First-principles data

Formula; Symmetry; Case; Functional; Remark; Result; expt.
Al₄N₃P; Cm; -; DFT (LDA); -; hole effective mass (harmonic mean over directions) 0.379 m0; -
Rb₂SnMg₂Te₄; C2/m; -; DFT (r2SCAN); without LO-TO splitting; ω_max(Γ) 293 cm⁻¹; -
VWMoRu; F-43m; -; OFR2; -; ΔE_f -0.07 eV per atom; -
TaN; Pm-3m; -; PET-OMAD-S (machine-learned potential); -; average volume per atom 12.4 A^3/atom; TaN (P6/mmm): volume 11.31 Å³/atom (diffraction)
Zr₄AuAg; P4/mmm; -; hybrid DFT (HSE06); -; minimum optical phonon frequency ω_min at the Γ point (imaginary modes negative) 66.11 cm⁻¹; -
LaYRu2Co2B4; C222; -; r2SCAN+SOC; -; average volume per atom 13.9 A^3/atom; -
Sr₄SbPBr₂; I-4m2; pressurized to 1 GPa; DFT (r2SCAN); -; calculated electronic band gap 1.35 eV; -
RuPtAl₂; P4/mmm; -; DFT (PBEsol); -; ΔE_f -0.93 eV per atom; -
Cu₂CdGeS₂Se₂; Fmm2; -; hybrid DFT (HSE06); -; average volume per atom 21.7 A^3/atom; -
RbCl2; I4/mmm; on the lattice of CsCl2; DFT (PBEsol); -; "minimum optical phonon frequency ω_min at the Γ point (imaginary modes negative) 22.60 cm⁻¹; average electronic part of the relative permittivity 2.863; direction-averaged n(0) 1.692; Δn (n_e − n_o) 0.634"; -
MgZr2Au3; P4/mmm; -; DFT (r2SCAN); -; density of states within about 0.2 eV of the Fermi energy 0.760 states/eV per atom; -
TiNbGa₆; P4/mmm; -; SevenNet-0 (machine-learned potential); -; average volume per atom 16.0 A^3/atom; -
CoNiAgIr; Pmm2; under uniaxial strain of -0.5% in the [010] direction; MS-PBEl; -; net spin moment 0.85 Bohr magnetons per atom; -
PdCu2In; P4/mmm; -; DFT (LDA); -; "density of states within about 0.2 eV of the Fermi energy 0.381 states/eV per atom; mean Fermi velocity ⟨v_F⟩ 7.264 10⁵ m/s"; -
K₂NaP; F-43m; -; MACE-MPA-0 (machine-learned potential); -; minimum optical phonon frequency ω_min at the Γ point (imaginary modes negative) 99.22 cm⁻¹; -
RhCuAl₆; Fm-3m; -; HSE03; -; minimum optical phonon frequency ω_min at the Γ point (imaginary modes negative) 74.19 cm⁻¹; -
Mo₃PtS₇Te; P3m1; -; r2SCAN+D3(BJ); -; ΔE_f -0.62 eV per atom; -
NbRh2Zn; Fm-3m; -; hybrid DFT (HSE06); -; calculated electronic band gap 0.00 eV; -
MgZrRuRh; F-43m; -; hybrid DFT (HSE06); -; "C44 72.54 GPa; ν (Hill average) 0.296; v_L (polycrystal) 5.697 km/s; transverse elastic wave velocity in the polycrystal 3.065 km/s; θ_D from elastic constants 405.0 K"; -
TiZr₂Al; I4/mmm; -; rev-vdW-DF2; -; average volume per atom 19.4 A^3/atom; -
PbCdSn₂Se₄; Pmmm; -; LAK; -; average volume per atom 28.7 A^3/atom; -
BaBe2N2; I4/mcm; -; PET-OMAD-S (machine-learned potential); -; B_0 100 GPa; -
HfNbInC; P-3m1; -; hybrid DFT (HSE06); -; ΔE_f -0.70 eV per atom; -
β′-MoO3; P21/c; -2% biaxial strain in the (001) plane; DFT (PBEsol); -; low-frequency dielectric constant 99.4; unstrained MoO3 (phase not stated): static permittivity 12 (77 K, at 10 kHz)
LaCd₂SnGe; I4mm; -; r2SCAN+SOC; -; average volume per atom 25.1 A^3/atom; -
VRh₂Ga; Fm-3m; -; PET-OMat-S (machine-learned potential); without LO-TO splitting; ω_max(Γ) 196 cm⁻¹; -
ordered Sc₀.₅In₀.₅WN₃; Pm; -1% (100) biaxial strain; DFT (LDA); -; average volume per atom 13.7 A^3/atom; -
In6N5As; P31m; -; GFN1-xTB (tight binding); -; minimum optical phonon frequency ω_min at the Γ point (imaginary modes negative) 53.16 cm⁻¹; -
ZrTe₂Se; P2₁/m; -; HSE06+D3(BJ); doubtful: this method may have relaxed the cell to another structure than the given one; density of states within about 0.4 eV of the Fermi energy 0.166 states/eV per atom; -
ordered Mg₀.₅Cd₀.₅S; R3m; +0.75% (0001) biaxial strain; hybrid DFT (HSE06); -; calculated lowest direct bandgap 2.958 eV; -
Ga₂AlAs₃; P3m1; (0001) plane strained biaxially by +3.6%, remaining dimensions unchanged; DD-PBE0; -; calculated electronic band gap 0.64 eV; -
LuCoPO; P4/nmm; +1.5% biaxial strain in the (001) plane; DFT (PBEsol); -; "density of states within about 0.2 eV of the Fermi energy 0.300 states/eV per atom; spin polarisation of the electronic states near the Fermi level 14.59 %; highest spin moment of any atom 0.470 Bohr magnetons; E(ε) − E(0) 4.724 meV atom⁻¹; average of the two in-plane principal stresses (tension taken as positive) 3.736 GPa"; -